DFT results

At the r2SCANh level, hexagonal close-packed ruthenium shows a lattice constant a of 2.691 Å and a lattice constant c of 4.245 Å. Experimentally, it has a = 2.7, c = 4.27 Å (hcp, 293 K).
According to SCAN, YAuGe [#186] has a lattice constant a of 4.373 Å and a lattice constant c of 7.420 Å. As measured, YAuGe (P63mc) has a = 4.41, c = 7.309 Å (diffraction).
At the HSE06+D3 level, aluminum bromide [#14] shows a lattice constant a of 7.395 Å, a lattice constant b of 6.876 Å, a lattice constant c of 9.997 Å and a cell angle β of 96.56 degrees.
At the HSE06+D3 level, monoclinic lithium zirconate [#15] shows a lattice constant a of 5.222 Å, a lattice constant b of 8.934 Å, a lattice constant c of 5.293 Å and a cell angle β of 110.98 degrees. Experiment gives Li2ZrO3 (C2/c) a = 5.427, b = 9.031, c = 5.423 Å (powder X-ray diffraction, on the paper's own axes).
At the DFT (r2SCAN) level, LuCo3 [R-3m] shows a lattice constant a of 4.978 Å and a lattice constant c of 23.590 Å. As measured, it has a = 4.955, c = 24.101 Å (PuNi3 type, X-ray diffraction).
According to DFT (PBEsol), benitoite-type BaTiSi₃O₉ has a lattice constant a of 6.629 Å and a lattice constant c of 9.819 Å. When BaTiSi3O9 (P-6c2) is measured, a = 6.6, c = 9.71 Å (benitoite).
According to MS2, RhGa₃ [#136] has a lattice constant a of 6.461 Å and a lattice constant c of 6.557 Å. When it is measured, a = 6.481, c = 6.527 Å (powder XRD).
According to rev-vdW-DF2, Fe₂Mo₃O₈ [#186] has a lattice constant a of 5.791 Å and a lattice constant c of 9.842 Å. Experimentally, it has a = 5.781, c = 10.06 Å (kamiokite).
According to r2SCAN-L, A15 Cr₃Ga [#223] has a lattice constant a of 4.574 Å. Measurements on it find a = 4.645 Å (Cr3Si type).
According to DFT (LDA), MnP-type nickel monosilicide has a lattice constant a of 5.057 Å, a lattice constant b of 3.333 Å and a lattice constant c of 5.466 Å. Experimentally, it has a = 5.18, b = 3.34, c = 5.62 Å (diffraction, on the paper's own axes).
According to rev-vdW-DF2, Pb2MnO4 [P-421c] has a lattice constant a of 12.862 Å and a lattice constant c of 5.161 Å. Experiment gives it a = 12.773, c = 5.142 Å (diffraction).
At the rVV10 level, yttrium tetraboride [#127] shows a lattice constant a of 7.113 Å and a lattice constant c of 4.034 Å. Experiment gives it a = 7.12, c = 4.04 Å (UB4 type).
At the vdW-DF3-opt2 level, Cs₂MgGe₃Se₈ [#19] shows a lattice constant a of 7.653 Å, a lattice constant b of 12.434 Å and a lattice constant c of 17.877 Å. Experiment gives it a = 7.663, b = 12.724, c = 17.772 Å (293 K, diffraction, on the paper's own axes).
At the revPBE level, Ba₅(BO₃)₃F [#62] shows a lattice constant a of 7.839 Å, a lattice constant b of 15.253 Å and a lattice constant c of 10.428 Å. In experiments on Ba5(BO3)3F (Pnma), a = 7.608, b = 14.83, c = 10.287 Å (293 K, diffraction, on the paper's own axes).
At the optB86b-vdW level, chalcopyrite zinc germanium phosphide [#122] shows a lattice constant a of 5.466 Å and a lattice constant c of 10.772 Å. In experiments on ZnGeP2 (I-42d), a = 5.465, c = 10.771 Å (chalcopyrite).
According to vdW-DF-cx, potassium tetraborate [#2] has a lattice constant a of 6.510 Å, a lattice constant b of 9.585 Å, a lattice constant c of 10.424 Å, a cell angle α of 89.39 degrees, a cell angle β of 77.19 degrees and a cell angle γ of 78.68 degrees.
At the BLYP level, CsCl-type LuPd [#221] shows a lattice constant a of 3.494 Å. Experiment gives it a = 3.422 Å (diffraction).
At the r2SCAN+D4 level, dicopper tin trisulfide [#9] shows a lattice constant a of 6.615 Å, a lattice constant b of 11.453 Å, a lattice constant c of 6.636 Å and a cell angle β of 109.65 degrees. In the lab, it shows a = 6.66, b = 11.54, c = 6.66 Å (powder, XRD, on the paper's own axes).
At the HSEsol level, K₃GdF₆ [#14] shows a lattice constant a of 6.305 Å, a lattice constant b of 6.558 Å, a lattice constant c of 10.860 Å and a cell angle β of 124.08 degrees. As measured, it has a = 6.376, b = 6.592 Å (single crystal, single-crystal X-ray diffraction, on the paper's own axes).
According to vdW-DF2, cubic perovskite barium titanate has a lattice constant a of 4.088 Å. Experimentally, it has a = 4.009 Å (cubic, above 120 C).
At the PBE0 level, Cs2HgCl4 [Pnma] shows a lattice constant a of 9.947 Å, a lattice constant b of 7.738 Å and a lattice constant c of 14.039 Å. When it is measured, a = 9.773, b = 7.528, c = 13.373 Å (diffraction, on the paper's own axes).
At the DFT (PBE) level, double perovskite Sr₂CaWO₆ [#14] shows a lattice constant a of 5.796 Å, a lattice constant b of 5.932 Å, a lattice constant c of 10.101 Å and a cell angle β of 125.18 degrees. As measured, it has a = 5.77, b = 5.854 Å (powder X-ray diffraction, on the paper's own axes).
According to DFT (LDA), YFe₃ [#166] has a lattice constant a of 4.893 Å and a lattice constant c of 23.580 Å. In the lab, YFe3 (R-3m) shows a = 5.133, c = 24.6 Å (PuNi3 type).
According to r2SCAN+D4, Pr₃Ga₃Ge₂O₁₀S₃ [#190] has a lattice constant a of 10.068 Å and a lattice constant c of 7.394 Å.